Q: What does DFT-PBEsol give for TiWAlC in P-6m2 (+1% uniaxial strain along [1-100], other dimensions held)?
A: The computed band gap is 0.0 eV.

Q: What does DD-r²SCANH give for AlHfTaO₆ in P4₂nm (in the AlGeTaO₆ lattice)?
A: The computed band gap is 5.3 eV.

Q: What does hybrid DFT (HSE06) give for copper cadmium germanium selenide in P1?
A: The computed band gap is 0.8 eV.
As measured, Cu2CdGeSe4 (α, stannite type, I-42m) has a band gap of 1.29 eV.

Q: What does DFT (LDA) give for CaMgAuSi₂ in I4̄m2 (in the SrMgAuSi₂ lattice)?
A: The computed band gap is 0.0 eV.

Task: estimate the hybrid DFT (HSE06) result for ScGaAl₂N₄ in Cm.
Answer: computed band gap 4.5 eV

Task: estimate the DFT-PBEsol result for ZrVCu2Ga4 in P4mm (-3% uniaxial strain along [100]).
Answer: computed band gap 0.0 eV

Task: estimate the hybrid DFT (HSE06) result for YAg3Sb2 in P-3m1.
Answer: computed band gap 0.0 eV

Task: estimate the HSEsol result for CaIrPb₂ in Cmcm ((001) in-plane biaxial strain of -2%).
Answer: computed band gap 0.0 eV

Task: estimate the DFT-PBEsol result for PbSrTi₂O₆ in P4/mmm (at 2 GPa).
Answer: computed band gap 1.9 eV
When Pb0.5Sr0.5TiO3 (alloy) is measured, the optical gap is 3.55 eV (film).

Task: estimate the TASK result for Fe4Ga3Si in Im-3m.
Answer: computed band gap 0.0 eV

Q: What does hybrid DFT (HSE06) give for Ba₂LaRuO₆ in R3̄?
A: The computed band gap is 2.2 eV.

Q: What does HSE06+D3(BJ) give for HfZr2PtSe8 in C2/m?
A: The computed band gap is 0.9 eV.

Q: What does DFT (LDA) give for copper aluminum ditelluride in I4̄2d?
A: The computed band gap is 1.0 eV.
In the lab, it shows a band gap of 2.06 eV.

Q: What does evGW@r²SCAN give for gurimite (barium orthovanadate) (+2% biaxial strain in (0001), no Poisson relaxation)?
A: The computed band gap is 7.2 eV.
As measured, unstrained Ba3V2O8 (rhombohedral, R-3m) has an optical gap of 4.0 eV (fundamental absorption boundary, optical absorption).

Task: estimate the HSE03 result for Zn6CAs2 in P-31m (at 10 GPa).
Answer: computed band gap 0.0 eV

Q: What does GLLB-SC give for C₁₄H₁₄N₄O₄ in P1̄?
A: The computed band gap is 3.4 eV.

Task: estimate the HSEsol+SOC result for Rh₃GaC in Pm3̄m.
Answer: computed band gap 0.0 eV

Task: estimate the DFT (LDA) result for Ga4Al4Se7S in P3m1.
Answer: computed band gap 1.0 eV

Task: estimate the hybrid DFT (HSE06) result for Ag₂TaPO₆ in C2/m.
Answer: computed band gap 4.0 eV

Task: estimate the hybrid DFT (HSE06) result for HfSn₂SiO₈ in Pmm2.
Answer: computed band gap 3.8 eV

Task: estimate the hybrid DFT (HSE06) result for antiperovskite Ca₃SnO ((110) in-plane biaxial strain of +1.5%).
Answer: computed band gap 0.4 eV

Q: What does hybrid DFT (HSE06) give for Nb₃InN in Cmcm?
A: The computed band gap is 0.0 eV.

Task: estimate the r²SCAN+D4 result for C₁₃H₉NSe in P2₁2₁2₁ (at 1 GPa).
Answer: computed band gap 2.5 eV

Q: What does QSGW give for GeSiO₃ in Pm3̄m?
A: The computed band gap is 4.0 eV.

Task: estimate the SCAN+rVV10 result for VCrB₂ in Amm2 ((001) in-plane biaxial strain of +0.75%).
Answer: computed band gap 0.0 eV

Q: What does mBEEF give for Sc₄RhPt₂Pd in R3̄m?
A: The computed band gap is 0.0 eV.

Task: estimate the hybrid DFT (HSE06) result for GaBiS₂ in R3̄m.
Answer: computed band gap 0.0 eV

Task: estimate the HSE03 result for Mg₂RhAl₃ in R3̄m (at 10 GPa).
Answer: computed band gap 0.0 eV

Q: What does WC give for Ba₃Bi₂Sb₄ in C2/c?
A: The computed band gap is 0.0 eV.

Task: estimate the AM05 result for HgTl₄P₄Te in R3m.
Answer: computed band gap 0.0 eV

Q: What does HSE06+D3 give for rhombohedral S in R-3 (-2.25% biaxial strain in the (11-20) plane, other dimensions held)?
A: The computed band gap is 3.3 eV.
Experiment gives unstrained S (Fddd) a band gap of 2.5 eV.

Q: What does DFT (r2SCAN) give for W₃Cu₂Al₄ in C2/m?
A: The computed band gap is 0.0 eV.